barium perchlorate in #70 / r²SCAN, of the electrons alone, at long wavelengths / refractive index n 1.531 / birefringence 0.016
NiCr2Se2S2 in #12 / DFT-r2SCAN / calculated smallest valence-to-conduction band separation at the same k-point 0.84 eV
antimony thiophosphate in #5 / r²SCAN+D4 / E_form -0.25 eV per atom
Zn2SnGeN4 in #7, temperature: 300 / Boltzmann equation in r²SCAN / average lattice thermal conductivity at 300 K (r2SCAN) 42.9 W/m-K / worst-direction phonon thermal conductivity kph at 300 K (Boltzmann transport, r2SCAN) 39.92 W/m-K / ratio of κL in the most conductive direction to that in the least conductive at 300 K (Boltzmann transport, r²SCAN) 1.18 / average phonon broadening relative to mode frequency at 300 K from the BTE with the r2SCAN functional 0.7 % / off-diagonal share of the lattice thermal conductivity at 300 K from r2SCAN Boltzmann transport 0.0 %
Cs2Cd(SeO3)2 in #166 / DFT-HSE06 / total magnetic moment per atom 0.00 μ_B/atom
LaBe in #194 / DFT-r2SCAN / density 5.43 g cm⁻³ / ΔE vs. competing phases 86 meV atom⁻¹ / cohesion energy 3.86 eV per atom / density of states at the Fermi level 0.42 per eV per atom
Cs4PbO3 in #4 / r²SCAN+rVV10 / average volume per atom 28.5 Å3/atom [lab value: volume = 29.84 Å³/atom (diffraction)]
Ba2Pd in #166 / r²SCAN with the coupling to phonons / r2SCAN Sommerfeld coefficient 3.59 mJ/(mol K²)
Sr2Mg2AgP3 in P63/mmc / DFT-r2SCAN / E_form -1.05 eV per atom
KAuSe2 in #127 / r²SCAN+rVV10 / lowest Γ-point optical vibrational wavenumber 24 1/cm / maximum zone-center phonon frequency with LO-TO splitting 242 1/cm
Ba4Sn3 in I-43d / a learned potential, quasi-harmonic to first order, on a structure that the potential relaxed and DFT didn't / orientationally averaged coefficient of linear thermal expansion α at 300 K from a machine-learned interatomic potential 16.0 10⁻⁶/K / linear thermal expansivity α averaged over 300–1000 K with a machine-learned force field 16.2 10⁻⁶/K / Grüneisen parameter γ at 300 K (MLIP) 1.22 / αV KT (300 K, ML potential) 1.23 MPa/K / linear thermal expansion coefficient along the a axis at 300 K from a machine-learning potential 16.0 10⁻⁶/K / linear thermal expansion coefficient along the b axis at 300 K from a machine-learned potential 16.0 10⁻⁶/K
NaVO2(OH)2 in #43 / DFT-r2SCAN / density 2.64 g cm⁻³ / ΔE vs. competing phases 40 meV atom⁻¹ / cohesion energy 4.64 eV per atom